First-principles data

Compound & Space group & experimental value & Method & Result \\
\hline
Au3AgIn3Sb2 & C222 & - & r2SCAN & formation energy -0.12 eV/atom \\
GdAuAl4Ge2 & R-3m & a = 4.212, c = 30.994 Å & PBEsol & lattice constant a 4.204 Å; lattice constant c 30.79 Å; density 6.421 g/cm³; mean distance to the nearest neighbour 2.615 Å \\